## TaMoCo4Ni2 in Amm2, -0.8% biaxial strain in the (010) plane
LDA results
lattice constant a: 4.017 Å
lattice constant b: 5.128 Å
lattice constant c: 8.563 Å
density: 11.86 g/cm³
mean distance to the nearest neighbour: 2.431 Å
shortest distance from Ni to its first shell of neighbours: 2.391 Å

## YSc₃GaN₅ in R3m, no. 160, at the lattice parameters of YSc₃InN₅
PET-OMat-S (machine-learned potential) results
lowest optical phonon at the zone centre (negative if imaginary): 28.59 cm⁻¹

## Ti₃Co₃GeSi₂ in P6̄2m, no. 189
MACE-MPA-0 (machine-learned potential) results
elastic constant C44: 115.8 GPa
Poisson's ratio (Hill average): 0.316
longitudinal speed of sound in a polycrystal: 6.738 km/s
transverse speed of sound in a polycrystal: 3.494 km/s
elastic Debye temperature: 491.6 K

## Na4AsBr in I4/mmm
SCAN results
volume: 28 Å³ per atom

## lithium cesium tungstate in I4̄, no. 82
PBE results
lowest optical phonon at the zone centre (negative if imaginary): 39.30 cm⁻¹
mean electronic relative permittivity: 2.499

## TiBiFe₂O₆ in R3, no. 146, uniaxial [11̄00] strain of +1.6%
PBEsol results
remark: not the ground state
lattice constant a: 5.346 Å
lattice constant c: 14.11 Å
density: 6.705 g/cm³
mean distance to the nearest neighbour: 1.977 Å
shortest distance from Fe to its first shell of neighbours: 1.942 Å
mean transverse strain: -0.621 %

## ordered HfBr₁.₅Cl₁.₅ in Cm, no. 8, ε_biax = +2% in the (001) plane
PBE+D3(BJ) results
longest distance from Cl to its first shell of neighbours: 2.571 Å
strain normal to the (001) plane: -0.953 %

## ordered Cd₀.₅Hg₀.₅Cl₂ in C2/m, no. 12
RPBE results
hole mass (harmonic mean over directions): 1.312 m_e

## ZrMo₃Se₃Te₅ in Pm, no. 6, ε_biax = +1.5% in the (001) plane
PBE+D3(BJ) results
density of states within about 0.4 eV of the Fermi level: 0.475 states/eV per atom
energy relative to the unstrained cell: 2.966 meV/atom
mean in-plane stress, positive in tension: 1.502 GPa

## SnSi3O8 in Immm
PBEsol results
electron effective mass: 0.34 electron masses

## BaNiSe2 in R-3m, +2% biaxial strain in the (0001) plane
PBEsol results
largest spin moment on one atom: 1.116 μB
energy relative to the unstrained cell: 4.890 meV/atom
mean in-plane stress, positive in tension: 1.660 GPa

## ordered Mg₀.₅Cd₀.₅S in P3m1, no. 156, at the lattice parameters of MgCdSe₂
vdW-DF results
calculated smallest direct gap: 1.490 eV

## MoGeC₂ in P3m1, no. 156, +4.5% strain along [0001], no Poisson relaxation
PBEsol results
calculated band gap: 0.0 eV

## AgTaS₃ in R3c, no. 161
PET-OMAD-S+D3(BJ) (machine-learned potential) results
volume: 19 Å³ per atom
expt.: AgTaS3 (Cmc21): volume = 18.39 Å³/atom (diffraction)

## BaPt₂Se₃ in P4₁2₁2, no. 92
LDA results
remark: doubtful: it includes the strain energy of another functional's geometry
formation energy: -0.8 eV per atom

## hexagonal ferrous telluride, uniaxial [0001] strain of +0.5%
LDA results
density of states within about 0.2 eV of the Fermi level: 1.003 states/eV per atom
mean Fermi velocity: 2.743 10⁵ m/s
spin polarisation near the Fermi level: -38.94 %
largest spin moment on one atom: 2.037 μB
expt.: unstrained FeTe (P4/nmm): ordered moment = 2 μB (for Fe, approximate value, slight excess Fe, neutron diffraction)